Simulation summary

HgPd₂Te₃ (P3̄m1); phonons alone in r2SCAN, at 300 K; mean free path of electrons at 300 K in r2SCAN 7.6 nm
NbO₂(OCN) (Pc); rev-vdW-DF2; density 3.07 g/cm³
tetragonal BiOCl (P4/nmm); HSE; calculated band gap 3.57 eV [measured: band gap = 3.3 eV (layered tetragonal, powder, diffuse reflectance)]
CuTeSeCl (P2₁/c); r2SCAN+D4; holes' least distance to the next band, among the states near their edge 0.00 eV; hole mass in the lightest direction 1.71 mₑ; hole mass in the heaviest direction 6.51 mₑ; holes' distance to the next band at their edge 0.09 eV; mean hole mass within the layers 1.80 mₑ
AlRhV₂O₈ (Cm); r²SCAN; net moment 0.00 μB per atom
CoCuBe2 (P4/mmm); r²SCAN; density 6.54 g/cm³; energy above competing phases 22 meV/atom; cohesive energy 4.24 eV/atom; states at Fermi level 0.36 per eV per atom
Ba₂Cd₂BiSb₃ (P4̄m2); r2SCAN+rVV10; density 6.90 g/cm³; cohesive energy 3.01 eV/atom; states at Fermi level 0.094 per eV per atom
NbSiS4 (C2/m); r²SCAN; share of sunlight that a flat surface absorbs 69 %; transmittance of daylight through a film 200 nm thick 6 %; ratio of the second-greatest to the greatest of the three principal plasma energies 0.63; reflectance at 555 nm 16 %; plasmonic quality −ε1/ε2 at 555 nm 0.00; contrast of the reflectance between polarisations at 555 nm 9 points
Li₁₂(PO₂S₂)(PO₄)₃ (Cm), gap: G0W0; the Bethe-Salpeter equation (on r2SCAN's bands); binding energy of the lowest singlet exciton by the Bethe-Salpeter equation 2.177 eV; height of the lowest singlet exciton above the lowest triplet 585.0 meV
Ni₂H₃ (P3̄m1); PBEsol, Reuss's bound at 300 K; Reuss bulk modulus at 300 K by PBEsol 166 GPa
Fe₂IrGe (F4̄3m); r²SCAN; root-mean-square Fermi velocity 5.27 10⁵ m/s; excess of the majority spin's squared plasma frequency over the minority's 22.8 eV²
CaBi (P6₃/mmc); GGA-PBEsol; volume 33.7 Å³ per atom